DFT results

[DFT-r2SCAN] Sr3MnRuO7 in I4mm: shear modulus = 83 GPa, Young's modulus = 211 GPa
[HISS] CdZn3O4 in P3m1: computed band gap by HISS = 2.51 eV, computed excess of the least direct gap over the band gap by HISS = 0.00 eV [experimental value: CdZn3O4 (alloy, P63mc): band gap 2.46 eV (film, near-band-edge luminescence)]
[DFT-r2SCAN] ScPd4Cd3 in I4/mmm: volume = 17 Å³ per atom
[DFT-r2SCAN] orthorhombic MnCoSi in Pnma: volume = 12 Å³ per atom [experimental value: volume 12.34 Å³/atom (diffraction)]